First-principles data

With r²SCAN+rVV10, we obtain for ordered Ga2Se0.5S2.5 (space group P1) an enthalpy of formation of -0.79 eV atom⁻¹.

Calculations on OsBe5 (space group F-43m) with r2SCAN yield an enthalpy of formation of -0.18 eV atom⁻¹.

Calculations on Sr2CuRhO6 (space group I4/m) with r2SCAN yield an enthalpy of formation of -1.73 eV atom⁻¹.

With HSEsol, we obtain for KCdSb (space group P-6m2) an enthalpy of formation of -0.43 eV atom⁻¹.

Calculations on β-GaO(OH) (space group Pmn2_1) with HSE06 yield an enthalpy of formation of -1.61 eV atom⁻¹. When GaO(OH) (Pnma) is measured, the formation enthalpy is -705.1 kJ/mol (powder, from solubility measurements and heat-capacity entropy).

With PBEsol, we obtain for Li2Cr3Ni9P7 (space group P-6) an enthalpy of formation of -0.69 eV atom⁻¹.

Calculations on Hf9Ni4Ge (space group P6_3/mmc) with r2SCAN yield an enthalpy of formation of -0.21 eV atom⁻¹.

Calculations on NH2Se3Br2 (space group P-1) with r²SCAN+D4 yield an enthalpy of formation of -0.10 eV atom⁻¹.

Calculations on BaZnF4 (space group Cmc2_1) with PBE yield an enthalpy of formation of -3.10 eV atom⁻¹.

Calculations on MoP4 (space group C2/c) with r2SCAN yield an enthalpy of formation of -0.39 eV atom⁻¹.

With r2SCAN, we obtain for Rb2PtAs2 (space group Cmcm) an enthalpy of formation of -0.62 eV atom⁻¹.

Calculations on BiMgF6 (space group R-3) with r2SCAN yield an enthalpy of formation of -2.77 eV atom⁻¹.

With PBE, we obtain for Zn2Sc2(CN2)5 (space group P-1) an enthalpy of formation of -0.38 eV atom⁻¹.

Calculations on LaNi2Al3 (space group Cmcm) with r2SCAN yield an enthalpy of formation of -0.65 eV atom⁻¹.

With r2SCAN, we obtain for FeCo3Ga (space group R3m) an enthalpy of formation of -0.14 eV atom⁻¹.

Calculations on CuCrSe2 (space group R3m) with PBE yield an enthalpy of formation of -0.36 eV atom⁻¹.